Simulation summary

- KFeS2 (space group P21/c): DFT (r2SCAN) mean atomic volume 25.4 Å3/atom; vs expt.: KFeS2 (C2/c): volume = 24.80 Å³/atom (diffraction)